Simulation summary

According to PBE+U, FeZn3Ge2O8 [P2_1/c, no. 14] has a magnetic moment of 0.3 μB per atom.
According to rev-vdW-DF2, Hf5S6Se4 [Cm, no. 8] ((001)-plane biaxial strain: -2%) has a computed smallest direct gap of 0.635 eV.
At the GGA-PBEsol level, Si2CGe [Cm] shows a volume of 15 Å³ per atom.
As measured, MnTe (P63/mmc) has a volume of 25.25 Å³/atom (diffraction). According to GGA-PBEsol, MnTe (manganese(II) telluride) [Fm-3m, no. 225] (remark: not the ground state) has a volume of 22 Å³ per atom.
At the vdW-DF-C09 level, In2AlSb3 [P-3m1] shows a density of states within about 0.2 eV of the Fermi level of 0.576 states/eV per atom.
According to GGA-PBEsol, Au2AgIn [Amm2] has a volume of 18 Å³ per atom.
According to GGA-PBE, PtSi2C2Sn [P3m1] has a computed band gap of 0.0 eV.
At the GFN1-xTB (tight binding) level, W3MoSe8 [Pmm2, no. 25] (+1.2% axial strain in the [010] direction) shows a volume of 19 Å³ per atom.
At the r²SCAN+rVV10 level, ZrNi3 [Pm-3m, no. 221] (same cell size and shape as TiNi3) shows a bulk modulus of 309 GPa.
At the GGA-PBE level, K2AgCoF6 [Fm-3m, no. 225] shows a formation energy of -2.1 eV per atom.
At the SevenNet-0 (machine-learned potential) level, Ag2CoSn [Pm, no. 6] (remark: doubtful: it relaxed to a cell whose proportions differ from the given one's by over 8%) shows a volume of 18 Å³ per atom.
According to GGA-PBE, La2Ag4TlCd [P4/mmm, no. 123] (remark: without LO-TO splitting) has a highest zone-center phonon of 130 cm⁻¹.
According to DFT-LDA, Ga6Al2TeSe7 [P3m1] has a hole mass (harmonic mean over directions) of 0.265 m_e.
According to GGA-PBEsol, Hf2TiNbN4 [R3m] (-1% biaxial strain in the (0001) plane) has a density of states within about 0.2 eV of the Fermi level of 0.350 states/eV per atom and a mean in-plane stress, positive in tension of -5.000 GPa.
At the GGA-PBE level, WMoN2 [Imm2, no. 44] ((001)-plane biaxial strain: +1.2%) shows a density of states within about 0.2 eV of the Fermi level of 0.548 states/eV per atom, a mean Fermi velocity of 5.641 10⁵ m/s, an energy relative to the unstrained cell of 6.467 meV/atom and a mean in-plane stress, positive in tension of 8.848 GPa.
In experiments on unstrained SrTiO3 (Pm-3m), the volume is 11.91 Å³/atom (diffraction). According to rSCAN, cubic perovskite strontium titanium oxide (-1% axial strain in the [110] direction) has a volume of 12 Å³ per atom.
According to PET-OMat-S (machine-learned potential), antifluorite potassium hexachlorostannate(IV) (+2% axial strain in the [111] direction) has an energy relative to the unstrained cell of 0.619 meV/atom and a uniaxial stress, positive in tension of 0.324 GPa.
When AlN (P63mc) is measured, the volume is 10.43 Å³/atom (diffraction). According to GGA-PBEsol, AlN (aluminium nitride) [P-6m2, no. 187] has a volume of 9 Å³ per atom.
According to r²SCAN, ε-FeSi [P213] (-0.8% uniaxial strain along [111]) has an energy relative to the unstrained cell of 0.962 meV/atom and a uniaxial stress, positive in tension of -3.529 GPa.
At the r²SCAN level, ZrSiC2 [P63mc] shows a hole mass (harmonic mean over directions) of 0.291 m_e.
At the DFT-LDA level, Rb2PdTe2 [Immm] (+3% biaxial strain in the (001) plane) (remark: without LO-TO splitting) shows a highest zone-center phonon of 193 cm⁻¹.
At the PET-OMat-S (machine-learned potential) level, RuPtGeSi [P2_1, no. 4] (remark: without LO-TO splitting) shows a highest zone-center phonon of 422 cm⁻¹.
When NiO (Fm-3m) is measured, the volume is 9.12 Å³/atom (diffraction). At the GGA-PBE level, bunsenite (nickel monoxide) (remark: not the ground state) shows a volume of 10 Å³ per atom.
As measured, CuGaSe2 (I-42d) has a highest zone-centre phonon of 257 cm⁻¹ (polarised infrared reflectivity). According to r²SCAN, chalcopyrite copper gallium selenide [I-42d, no. 122] (remark: without LO-TO splitting) has a highest zone-center phonon of 245 cm⁻¹.